DFT results

According to PBEsol, C3Ge3PbSi5 (space group #6) has a volumetric mass density of 5.152 g cm⁻³, an avg. NN distance r_NN of 2.067 Å, a lattice constant b of 3.100 Å and an average first-shell bond length around the Pb site of 2.428 Å.

According to PET-OMAD-S (machine-learned potential), W2C (space group P-31m) (+1.5% biaxial strain in the (0001) plane) has an energy relative to the unstrained structure of 5.879 meV atom⁻¹ and a direction-averaged in-plane stress σ_ip (positive for tension) of 5.122 GPa.

According to r2SCAN, kyanite (Al2SiO5) (space group P-1) has a volume per atom of 9.2 Å^3/atom. As measured, it has a volume of 9.14 Å³/atom (diffraction).

According to PBE, a two-dimensional crystal of S4SnV (-1% uniaxial strain in its plane, at right angles to a shortest lattice vector) has a magnetic moment of 0.12 Bohr magnetons per atom.

According to PBEsol, CdO6Rb2SSe (space group #166) has a calculated smallest direct gap of 3.543 eV.

According to PBE, CuPt-ordered Ga0.5Al0.5As has a unit-cell edge length a of 4.068 Å, a c of 19.92 Å, a volumetric mass density of 4.303 g cm⁻³ and an avg. NN distance r_NN of 2.487 Å.

At the SevenNet-0 (machine-learned potential) level, cobalt disilicide (space group #164) (at 4 GPa) shows a volume per atom of 12.2 Å^3/atom. Experimentally, CoSi2 (Fm-3m) at ambient pressure has a volume of 12.87 Å³/atom (diffraction).

According to HSE06, CsCl-type RhSc has a calculated electronic band gap of 0.00 eV. In experiments on RhSc (Pm-3m), the band gap is 0 eV (CsCl type, a metal, no gap).